Calculated properties

monoclinic CuAl5 (P2/m, no. 10) by EAM (force field) -> bulk modulus K 124 GPa
orthorhombic ordered Ge0.75Si0.25 (Imm2, no. 44), neutral missing germanium atom (next to 2 Ge and 2 Si), 32-atom cell, Ge-rich by PBE (remark: doubtful: it includes the strain energy of another functional's geometry) -> formation enthalpy 2.2 eV
rhombohedral BiLaO3 (R3c, no. 161) by WC (remark: doubtful: it includes the strain energy of another functional's geometry) -> ΔHf -2.3 eV per atom
trigonal Pt3TeSe5 (P3m1, no. 156), bismuth on the platinum site (site 2 of 3), 1 in 12 by rev-vdW-DF2 -> electronic density of states near the Fermi level (within about 0.4 eV) 0.317 states/eV per atom
hexagonal close-packed titanium, (11-20) surface plane, 10.3 Å film by WC (remark: doubtful) -> electronic density of states near the Fermi level (within about 0.2 eV) 1.169 states/eV per atom
monoclinic In3AlGa2S2Se4 (Cm, no. 8) by PBE0@PBE -> calculated band gap 2.1 eV
monoclinic Sn2Si2Ge3C (Cm, no. 8) by PBE -> calculated band gap 0.0 eV
rhombohedral Mg2GeSiO6 (R3, no. 146), neutral missing germanium atom, 40-atom cell by LDA -> total magnetic moment per cell 3.999 μ_B, maximum site-projected spin moment 0.452 μ_B
orthorhombic PtNiSi2 (Pmc21, no. 26), (010) surface plane, 11.7 Å film by PBEsol -> work function Φ 4.7 eV
tetragonal Cs4LiFeBr8 (P4/mmm, no. 123) by PBE0 (remark: doubtful) -> calculated widest DOS gap near the Fermi level EF 1.148 eV
rhombohedral Cd3Hg2Se2Te3 (R3m, no. 160) by PBEsol -> C33 71.45 GPa, C44 12.01 GPa, Voigt-Reuss-Hill Poisson ratio ν_VRH 0.360
rhombohedral ordered Si0.5Ge0.5 (R-3m, no. 166), (0001) surface plane, 6.4 Å film, hydrogen-capped by HSE06@PBE -> calculated band gap 2.1 eV; vs measured: Si0.5Ge0.5 (alloy, amorphous): optical gap 1.43 eV (film, hydrogenated a-Si,Ge:H, about 50 at.% Ge, magnetron sputtered, Tauc plot)
Sn3S4Te2 (P3m1) by HSE06 -> calculated band gap 0.0 eV
tetragonal lutetium nickel borocarbide (LuNi2B2C) (I4/mmm, no. 139) by PBE -> unit cell dimension a 3.472 Å, unit-cell parameter c 10.57 Å, mass density 8.495 g/cm3, mean nearest-neighbor separation 1.849 Å, shortest interatomic distance 1.491 Å; vs measured: a = 3.462 Å (298 K)
trigonal ScGaS3 (P3m1, no. 156), 2D form, 1 layer by r²SCAN (remark: doubtful) -> ionisation energy 7.4 eV
zinc-blende MgSe (F-43m), (110) surface, 10.5 Å film by r²SCAN -> ionisation energy 6.4 eV
B2 CaCd (Pm-3m, no. 221) by RPBE (remark: doubtful: it includes the strain energy of another functional's geometry) -> ΔHf -0.3 eV per atom
monoclinic HfPtSe3Te (Pm, no. 6), 2D form, 1 layer by PBE+D3(BJ) -> cleaving energy 0.5 J/m²
zinc-blende AlAs (F-43m), (110) surface, 18.1 Å film by r²SCAN (remark: doubtful: it includes the strain energy of another functional's geometry) -> γ_surf 0.9 J/m²
face-centered tetragonal indium by MACE-MPA-0 (machine-learned potential) (remark: doubtful: it relaxed to a cell whose proportions differ from the given one's by over 8%) -> volume per atom 27 Å^3/atom; vs measured: volume 26.14 Å³/atom (diffraction)
monoclinic ordered Sn0.25Si0.25Ge0.5 (Pm, no. 6), neutral lithium interstitial, 24-atom cell by PBEsol -> maximum atomic displacement in the host lattice 0.081 Å
ilmenite-type LiAsO3 (R-3), N substituting for O, 1 in 24 by HSE06@PBE -> calculated widest DOS gap near the Fermi level EF 3.228 eV, calculated electronic gap between occupied and empty levels 3.228 eV, total magnetic moment per cell 1 μ_B, maximum site-projected spin moment 0.303 μ_B
monoclinic MnFe6 (C2/m, no. 12) by MACE-MPA-0 (machine-learned potential) -> volume per atom 11 Å^3/atom
trigonal TaWSSe3 (P3m1, no. 156), iron on the tungsten site, 1 in 4 by optB88-vdW (remark: doubtful: it includes the strain energy of another functional's geometry) -> substitution energy E_sub 2.0 eV